DFT results

r2SCAN meta-GGA gives hexagonal TiCu₃Au₂ [P6̄2m] (remark: the magnetic order is undecided) a largest atomic moment of 0.16 μB, a magnetisation of 0.04 T, a size of the spin polarisation at Fermi level of 7 % and a lead of parallel spins over the best other order of 2 meV per magnetic atom.
r2SCAN+rVV10 gives orthorhombic NiScAlS₄ [Imma] a largest atomic moment of 1.44 μB, a magnetisation of 0.00 T and a lead of parallel spins over the best other order of -33 meV per magnetic atom.
r2SCAN meta-GGA predicts that rhombohedral NdHfAl₂ [R3m] (remark: 4f moments left out) has a largest atomic moment of 0.25 μB, a magnetisation of 0.00 T and a size of the spin polarisation at Fermi level of 0.00 %.
r2SCAN meta-GGA gives orthorhombic Cr₂CoGa [Immm] a largest atomic moment of 2.56 μB, a magnetisation of 0.00 T and a size of the spin polarisation at Fermi level of 0.00 %. Experimentally, Cr2CoGa (phase not stated) has a saturation magnetisation of 0.0528 T (possibly incomplete atomic order).
r2SCAN+rVV10 predicts that GdBi3O6 [P2/c] has a largest atomic moment of 6.88 μB, a magnetisation of 0.00 T and a lead of parallel spins over the best other order of -1 meV per magnetic atom.
r2SCAN meta-GGA predicts that trigonal Fe₂AlSn [P3̄m1] (remark: the magnetic order is undecided) has a largest atomic moment of 2.61 μB, a magnetisation of 0.87 T, a size of the spin polarisation at Fermi level of 10 % and a lead of parallel spins over the best other order of 0.0 meV per magnetic atom.
r2SCAN+rVV10 predicts that triclinic AgAuCF₆ [P1̄] has a largest atomic moment of 0.12 μB, a magnetisation of 0.01 T, a size of the spin polarisation at Fermi level of 57 % and a lead of parallel spins over the best other order of 7 meV per magnetic atom.
r2SCAN+U gives monoclinic La₂NiO₅ [P2₁/c] (remark: the magnetic order is undecided) a largest atomic moment of 1.42 μB, a magnetisation of 0.00 T, a size of the spin polarisation at Fermi level of 0.00 % and a lead of parallel spins over the best other order of -3 meV per magnetic atom.
r2SCAN meta-GGA predicts that orthorhombic Cr₂Si [Immm] has a largest atomic moment of 2.22 μB, a magnetisation of 0.53 T and a size of the spin polarisation at Fermi level of 37 %.
r2SCAN meta-GGA gives orthorhombic Mn₃InAl₅ [Amm2] a largest atomic moment of 3.79 μB, a magnetisation of 0.11 T, a size of the spin polarisation at Fermi level of 15 % and a lead of parallel spins over the best other order of -29 meV per magnetic atom.
r2SCAN+U predicts that orthorhombic nickel tungsten oxide [P2₁2₁2] has a largest atomic moment of 1.68 μB, a magnetisation of 0.00 T and a lead of parallel spins over the best other order of -1.9 meV per magnetic atom. As measured, NiWO4 (P2/c) has an ordered moment of 2.25 μB (single crystal, for Ni, single-crystal neutron diffraction).
r2SCAN+rVV10 predicts that orthorhombic Nb₂VS₄ [Pmma] has a largest atomic moment of 2.09 μB, a magnetisation of 0.00 T and a lead of parallel spins over the best other order of -181 meV per magnetic atom.
r2SCAN meta-GGA gives orthorhombic Ni₃O₄ [Cmmm] a largest atomic moment of 1.58 μB, a magnetisation of 0.00 T and a lead of parallel spins over the best other order of -171 meV per magnetic atom.
r2SCAN meta-GGA predicts that TiMnGe [P-62m] has a largest atomic moment of 3.38 μB, a magnetisation of 0.66 T, a size of the spin polarisation at Fermi level of 22 % and a lead of parallel spins over the best other order of 118 meV per magnetic atom.
r2SCAN+rVV10 gives orthorhombic LaVP₂ [Cmm2] (remark: the magnetic order is undecided) a largest atomic moment of 1.06 μB, a magnetisation of 0.00 T, a size of the spin polarisation at Fermi level of 0.00 % and a lead of parallel spins over the best other order of -2 meV per magnetic atom.
r2SCAN+U+rVV10 gives monoclinic CsRbCu₄F₁₂ [C2] a largest atomic moment of 1.17 μB, a magnetisation of 0.00 T and a lead of parallel spins over the best other order of -49 meV per magnetic atom.
r2SCAN+rVV10 predicts that Ni2Se3 [R-3] has a largest atomic moment of 0.63 μB, a magnetisation of 0.04 T and a size of the spin polarisation at Fermi level of 46 %.
r2SCAN meta-GGA gives monoclinic FeScAl₂N₄ [Pc] a largest atomic moment of 3.55 μB, a magnetisation of 0.00 T and a lead of parallel spins over the best other order of -54.2 meV per magnetic atom.
r2SCAN meta-GGA predicts that CrAu7Bi [Amm2] has a largest atomic moment of 3.76 μB, a magnetisation of 0.00 T, a size of the spin polarisation at Fermi level of 0.00 % and a lead of parallel spins over the best other order of -56 meV per magnetic atom.
r2SCAN+U predicts that hexagonal iron(III) oxyfluoride [P6̄m2] has a largest atomic moment of 3.84 μB, a magnetisation of 0.00 T and a lead of parallel spins over the best other order of -266.3 meV per magnetic atom. Experimentally, FeOF (tetragonal, P42/mnm) has an ordered moment of 4.8 μB (for Fe, neutron diffraction).
r2SCAN meta-GGA predicts that monoclinic Ba₃InN₃ [P2₁/m] has a largest atomic moment of 0.25 μB, a magnetisation of 0.00 T, a size of the spin polarisation at Fermi level of 0.00 % and a lead of parallel spins over the best other order of -31.9 meV per magnetic atom.
HSE06 hybrid DFT predicts that Cu2RuO5 [P1] has a largest atomic moment of 1.50 μB, a magnetisation of 0.14 T and a lead of parallel spins over the best other order of -66 meV per magnetic atom.
r2SCAN meta-GGA predicts that orthorhombic copper(II) metasilicate [Pnma] has a largest atomic moment of 0.68 μB, a magnetisation of 0.00 T and a lead of parallel spins over the best other order of -25 meV per magnetic atom.
r2SCAN+U predicts that monoclinic GaV₂O₅ [C2/c] has a largest atomic moment of 1.42 μB, a magnetisation of 0.00 T and a lead of parallel spins over the best other order of -7.8 meV per magnetic atom.